DFT results

RbKTeBr4I2 in Cm by HSE06 -> atomic volume 40.2 A^3/atom
TaTiW2Mo2 in I4/mmm by HSE06 -> atomic volume 15.9 A^3/atom
CsOsNO3 in Pnma by HSE06 -> atomic volume 21.8 A^3/atom [lab value: volume = 20.53 Å³/atom (diffraction)]
Mg2Cd4SSe5 in P1 by PBEsol+D3(BJ) -> atomic volume 26.4 A^3/atom